PrNi2Ge2 (I4/mmm): calculated and measured properties

Lattice constant a. In the lab it is 4.136 Å (CeAl2Ga2 type) and 4.13 Å (diffraction). Calculations give 4.098 Å with DFT-PBEsol.

Volume. Measurements give 16.77 Å³/atom (diffraction). Calculations give 17.25 Å³/atom with DFT-PBE and 16.89 Å³/atom with DFT-r2SCAN.

Lattice constant c. Experiment gives 9.844 Å (CeAl2Ga2 type) and 9.83 Å (diffraction). Calculations give 9.62 Å with DFT-PBEsol.